{"formula": "tetragonal Sc5In2N7", "sg": "I4/mmm, No. 139", "case": "6 GPa", "xc": "PBEsol", "lattice constant a [Å]": 3.166, "lattice constant c [Å]": 31.57, "density [g/cm³]": 5.798, "mean distance to the nearest neighbour [Å]": 2.212, "shortest distance from In to its first shell of neighbours [Å]": 2.239, "longest distance from In to its first shell of neighbours [Å]": 2.319}
{"formula": "orthorhombic TiZrGe", "sg": "Cmcm, No. 63", "case": "+2.4% equibiaxial strain in (001)", "xc": "PBEsol", "lattice constant a [Å]": 3.919, "lattice constant b [Å]": 10.27, "lattice constant c [Å]": 5.499, "density [g/cm³]": 6.356, "mean distance to the nearest neighbour [Å]": 2.699, "shortest distance from Ti to its first shell of neighbours [Å]": 2.653}
{"formula": "rhombohedral NiCu4", "sg": "R-3m, No. 166", "xc": "r2SCAN", "lattice constant a [Å]": 2.511, "lattice constant c [Å]": 30.82, "density [g/cm³]": 9.261, "mean distance to the nearest neighbour [Å]": 2.497}
{"formula": "orthorhombic SnGeSi", "sg": "Imm2, No. 44", "case": "+1.6% equibiaxial strain in (100)", "xc": "r2SCAN", "lattice constant a [Å]": 4.094, "lattice constant b [Å]": 12.71, "lattice constant c [Å]": 5.990, "density [g/cm³]": 4.676, "mean distance to the nearest neighbour [Å]": 2.508, "shortest distance from Sn to its first shell of neighbours [Å]": 2.624}
{"formula": "rhombohedral ordered K0.5Li0.5NbO3", "sg": "R32, No. 155", "xc": "PBEsol", "lattice constant a [Å]": 5.476, "lattice constant c [Å]": 13.75, "density [g/cm³]": 4.574, "mean distance to the nearest neighbour [Å]": 2.068}
{"formula": "tetragonal bismuth antimonate (BiSbO4)", "sg": "P-4m2, No. 115", "case": "12 GPa", "xc": "PBE", "lattice constant a [Å]": 3.607, "lattice constant c [Å]": 5.615, "density [g/cm³]": 8.971, "mean distance to the nearest neighbour [Å]": 2.170, "shortest distance from Sb to its first shell of neighbours [Å]": 2.067, "longest distance from Sb to its first shell of neighbours [Å]": 2.067}
{"formula": "θ-aluminum oxide", "case": "7.5 GPa", "xc": "PBEsol", "lattice constant a [Å]": 11.64, "lattice constant b [Å]": 2.898, "lattice constant c [Å]": 5.613, "density [g/cm³]": 3.689, "mean distance to the nearest neighbour [Å]": 1.781, "shortest distance from O to its first shell of neighbours [Å]": 1.755, "expt.": "Al2O3 (C2/m): a = 11.86, c = 5.63 Å (powder, X-ray diffraction, on the paper's own axes); Al2O3 (θ, C2/m) at ambient pressure: density = 3600 kg/m³ (approximate value)"}
{"formula": "magnesite (magnesium carbonate)", "sg": "R-3c, No. 167", "case": "+2.4% uniaxial deformation along [11-20]", "xc": "PBE", "lattice constant a [Å]": 4.692, "lattice constant c [Å]": 15.08, "density [g/cm³]": 2.879, "mean distance to the nearest neighbour [Å]": 1.463, "shortest distance from Mg to its first shell of neighbours [Å]": 2.118, "longest distance from Mg to its first shell of neighbours [Å]": 2.164, "expt.": "unstrained MgCO3 (magnesite, R-3c): a = 4.633, c = 15.016 Å (synthetic), density = 3.01 g/cm³ (from X-ray cell)"}
{"formula": "tetragonal ordered Ga0.5Al0.5Sb", "sg": "P-4m2, No. 115", "case": "+2% uniaxial deformation along [110]", "xc": "PBE", "lattice constant a [Å]": 4.433, "lattice constant c [Å]": 6.173, "density [g/cm³]": 4.660, "mean distance to the nearest neighbour [Å]": 2.700, "shortest distance from Ga to its first shell of neighbours [Å]": 2.701, "longest distance from Ga to its first shell of neighbours [Å]": 2.701}
{"formula": "InGaTe2", "sg": "R3m", "xc": "PBE+D3(BJ)", "lattice constant a [Å]": 4.198, "lattice constant c [Å]": 25.54, "density [g/cm³]": 5.622, "mean distance to the nearest neighbour [Å]": 2.697}
{"formula": "hexagonal CeNiSn", "sg": "P63/mmc, No. 194", "xc": "r2SCAN", "lattice constant a [Å]": 4.450, "lattice constant c [Å]": 7.696, "density [g/cm³]": 7.991, "mean distance to the nearest neighbour [Å]": 2.782, "shortest distance from Sn to its first shell of neighbours [Å]": 2.569, "longest distance from Sn to its first shell of neighbours [Å]": 2.569}
{"formula": "L10 CoPt", "sg": "P4/mmm, No. 123", "case": "6 GPa", "xc": "PBEsol", "lattice constant a [Å]": 2.640, "lattice constant c [Å]": 3.623, "density [g/cm³]": 16.70, "mean distance to the nearest neighbour [Å]": 2.601, "shortest distance from Pt to its first shell of neighbours [Å]": 2.601, "longest distance from Pt to its first shell of neighbours [Å]": 2.640, "expt.": "CoPt (P4/mmm) at ambient pressure: a = 2.691, c = 3.684 Å (diffraction); CoPt (phase not stated) at ambient pressure: density = 15.74 g/cm³ (annealed, partially ordered)"}
{"formula": "rhombohedral Sr3LaTa3O12", "sg": "R3m, No. 160", "xc": "PBEsol", "lattice constant a [Å]": 5.620, "lattice constant c [Å]": 27.06, "density [g/cm³]": 7.649, "mean distance to the nearest neighbour [Å]": 2.058}
{"formula": "HfVS4", "case": "nanosheet", "xc": "PBEsol", "lattice constant a [Å]": 3.392, "lattice constant b [Å]": 5.890, "mean distance to the nearest neighbour [Å]": 2.401, "height between the outermost atoms [Å]": 2.961, "shortest distance from S to its first shell of neighbours [Å]": 2.379, "longest distance from S to its first shell of neighbours [Å]": 2.501}
{"formula": "rhombohedral ordered Al1.5Ga0.5O3", "sg": "R3, No. 146", "xc": "PBEsol", "lattice constant a [Å]": 4.831, "lattice constant c [Å]": 13.12, "density [g/cm³]": 4.635, "mean distance to the nearest neighbour [Å]": 1.873}
{"formula": "cubic W3Mn3C", "sg": "Fd-3m, No. 227", "xc": "PBE", "lattice constant a [Å]": 11.12}